Computed values

With TPSS, we obtain for Al3 N1 P1 Sb1 (space group P3m1) (+1.5% [11-20] uniaxial strain) an average DOS within approximately ±0.2 eV of the Fermi level of 0.239 states/eV per atom, a strain energy per atom of 0.748 meV atom⁻¹ and an applied uniaxial stress (σ > 0 for tension) of 1.065 GPa.

Calculations on Ir2 Li1 Zr1 (space group Fm-3m) (at 2 GPa) with PBEsol yield an average DOS within approximately ±0.2 eV of the Fermi level of 0.478 states/eV per atom and a mean magnitude of the group velocity on the Fermi surface of 6.848 10⁵ m/s.

Experiment gives Pt (Fm-3m) a shear modulus of 62 GPa, a Young's modulus of 167 GPa (polycrystal, drawn), a C11 of 348.7 GPa (single crystal, 300 K, inelastic X-ray scattering) and a C12 of 251 GPa (cubic, single crystal, 298 K). Calculations on fcc platinum with PBE yield an average DOS within approximately ±0.2 eV of the Fermi level of 1.905 states/eV per atom, a mean magnitude of the group velocity on the Fermi surface of 4.054 10⁵ m/s, a Voigt–Reuss–Hill shear modulus of 63.67 GPa, an aggregate Young's modulus Y (VRH) of 176.3 GPa, a single-crystal elastic constant C11 of 311.5 GPa and a single-crystal elastic constant C12 of 225.7 GPa.

Calculations on As2 Ga2 Sc1 Ta1 (space group F222) with rSCAN yield an average DOS within approximately ±0.2 eV of the Fermi level of 0.359 states/eV per atom.

With PBEsol, we obtain for Ag4 Cu1 Ni1 Sn2 (space group Pm) ((010)-plane biaxial strain: -2.4%) an average DOS within approximately ±0.2 eV of the Fermi level of 0.373 states/eV per atom, a strain energy per atom of 9.873 meV atom⁻¹ and an avg. in-plane stress (+ = tension) of -4.026 GPa.

With r2SCAN, we obtain for AgTiAl2 (space group P-6m2) an average DOS within approximately ±0.2 eV of the Fermi level of 0.445 states/eV per atom and a mean magnitude of the group velocity on the Fermi surface of 3.988 10⁵ m/s.

Calculations on B1 C1 Fe1 (space group P6_3mc) ((11-20)-plane biaxial strain: -0.5%) with PBE yield an average DOS within approximately ±0.2 eV of the Fermi level of 0.446 states/eV per atom, a near-EF spin polarization of -25.80 %, a maximum atom-resolved spin moment of 2.486 Bohr magnetons, a strain energy per atom of 0.677 meV atom⁻¹ and an avg. in-plane stress (+ = tension) of -2.107 GPa.

Calculations on Cu1 Ir2 (space group I4/mmm) (lattice fixed to that of Co2Cu) with LDA yield an average DOS within approximately ±0.2 eV of the Fermi level of 1.168 states/eV per atom and a mean magnitude of the group velocity on the Fermi surface of 4.364 10⁵ m/s.